{"formula": "Mo5Nb2", "sg": "C2/m, no. 12", "case": "under biaxial strain of +3% in the (001) plane", "xc": "HISS", "volume [Å³ per atom]": 17}
{"formula": "AlCu14Mn", "sg": "P4/mmm, no. 123", "xc": "DFT (r2SCAN)", "bulk modulus [GPa]": 153}
{"formula": "Mg7S2Se2Te3", "sg": "R3m, no. 160", "case": "-2.25% (11-20) biaxial strain, out-of-plane dimension fixed", "xc": "EV93", "calculated band gap [eV]": 2.3}
{"formula": "Cu4Nb", "sg": "I4/m, no. 87", "xc": "DFT (r2SCAN)", "volume [Å³ per atom]": 13}
{"formula": "Pd2BaAs2", "sg": "C2/m, no. 12", "case": "under 3 GPa", "xc": "WC", "remark": "doubtful", "density of states within about 0.2 eV of the Fermi level [states/eV per atom]": 0.477}
{"formula": "AgTbLa2", "sg": "I4/mmm, no. 139", "xc": "DFT (r2SCAN)", "net magnetic moment [μB per atom]": 1.7}
{"formula": "NaLiB2C2", "sg": "P-6m2", "case": "+3% uniaxial strain along [0001]", "xc": "PBEsol+D3", "calculated band gap [eV]": 0.5}
{"formula": "Sb3InTe6", "sg": "R-3m, no. 166", "case": "R-3m ordering, 0% unlike pairs", "xc": "rev-vdW-DF2", "density of states within about 0.4 eV of the Fermi level [states/eV per atom]": 0.260, "energy relative to the R3m order [meV/atom]": -1.755}
{"formula": "KAuF4", "sg": "P4/mmm", "xc": "HSE03", "calculated band gap [eV]": 0.0}
{"formula": "CuCoAl2", "sg": "P4/mmm", "xc": "RPA@PBEsol", "remark": "doubtful: it includes the strain energy of another functional's geometry", "formation energy [eV per atom]": -0.3}
{"formula": "PdCoFe14", "sg": "I4/mmm, no. 139", "xc": "MACE-MPA-0 (machine-learned potential)", "formation energy [eV per atom]": 0.0}
{"formula": "Mo2STe3", "sg": "P3m1", "case": "P3m1 order with 18% unlike pairs", "xc": "DFT-LDA", "volume [Å³ per atom]": 22}
{"formula": "Co2Pt3Fe2", "sg": "C2/m, no. 12", "xc": "hybrid DFT (HSE06)", "remark": "doubtful: the cell isn't fully relaxed", "volume [Å³ per atom]": 14}
{"formula": "MnPtTe", "sg": "R3m", "case": "-1.5% uniaxial strain along [1-100], other dimensions held", "xc": "DFT (PBEsol)", "calculated band gap [eV]": 0.0}
{"formula": "Ti2U", "sg": "Fd-3m, no. 227", "xc": "hybrid DFT (HSE06)", "density of states within about 0.2 eV of the Fermi level [states/eV per atom]": 1.172}
{"formula": "Ir2PtCoGe2Si6", "sg": "Pm, no. 6", "case": "under biaxial strain of -1% in the (001) plane", "xc": "MS-PBEl", "density of states within about 0.4 eV of the Fermi level [states/eV per atom]": 0.281}
{"formula": "AuScTe2", "sg": "R-3m, no. 166", "xc": "DFT (r2SCAN)", "formation energy [eV per atom]": -0.7}
{"formula": "WCo2Ni", "sg": "P4/mmm", "case": "+2.4% uniaxial strain along [001]", "xc": "DFT (PBEsol)", "volume [Å³ per atom]": 11}
{"formula": "Zn2Si", "sg": "Fm-3m, no. 225", "xc": "TM", "density of states within about 0.2 eV of the Fermi level [states/eV per atom]": 0.213, "mean Fermi velocity [10⁵ m/s]": 9.549}
{"formula": "chalcostibite CuSbS2", "sg": "Pnma, no. 62", "xc": "MACE-MPA-0+D3(BJ) (machine-learned potential)", "volume [Å³ per atom]": 20, "experimental value": "volume = 20.70 Å³/atom (diffraction)"}
{"formula": "GaAl3Os2", "sg": "C2, no. 5", "xc": "DFT (PBEsol)", "lowest optical phonon at the zone centre (negative if imaginary) [cm⁻¹]": 117.3}
{"formula": "TiAl2MnO6", "sg": "R3, no. 146", "case": "under biaxial strain of +0.5% in the (0001) plane", "xc": "r2SCAN+rVV10", "remark": "not the ground state", "largest spin moment on one atom [μB]": 4.216, "energy relative to the unstrained cell [meV/atom]": 0.735, "mean in-plane stress, positive in tension [GPa]": 2.485}
{"formula": "RbCl3", "sg": "R-3m", "xc": "DFT (PBEsol)", "volume [Å³ per atom]": 42}
{"formula": "Mo2InCsO8", "sg": "P-3m1, no. 164", "xc": "DFT (PBEsol)", "calculated smallest direct gap [eV]": 4.161}
{"formula": "Pt3Pb3STe5", "sg": "Cm", "xc": "DFT (r2SCAN)", "density of states within about 0.4 eV of the Fermi level [states/eV per atom]": 0.315}
{"formula": "TiBr2Cl", "sg": "Amm2, no. 38", "case": "+1% (100) biaxial strain, out-of-plane dimension fixed", "xc": "rev-vdW-DF2", "energy relative to the unstrained cell [meV/atom]": 0.240, "mean in-plane stress, positive in tension [GPa]": 0.248}
{"formula": "NbTaPbO6", "sg": "P-1, no. 2", "case": "P-1 ordering, 67% unlike pairs", "xc": "DFT (PBEsol)", "remark": "doubtful: it relaxed to a cell whose proportions differ from the given one's by over 8%", "mean electron effective mass [electron masses]": 0.98}
{"formula": "Cu4B4TeSSe6", "sg": "P1", "xc": "BEEF-vdW", "calculated band gap [eV]": 1.5}
{"formula": "VHf2S2Se4", "sg": "P3m1, no. 156", "xc": "MS1", "net magnetic moment [μB per atom]": 0.1}
{"formula": "UMo6S8", "sg": "R-3", "case": "+3% biaxial strain in the (10-10) plane", "xc": "PBEsol+SOC", "density of states within about 0.4 eV of the Fermi level [states/eV per atom]": 0.505, "largest spin moment on one atom [μB]": 1.877, "largest orbital moment on one atom, in size [μB]": 3.056}
{"formula": "AuCuCs2Cl6", "sg": "I4/mmm, no. 139", "xc": "hybrid DFT (HSE06)", "mean electron effective mass [electron masses]": 0.70}
{"formula": "V3HfO8", "sg": "C2/m, no. 12", "xc": "DFT (PBEsol)", "volume [Å³ per atom]": 10}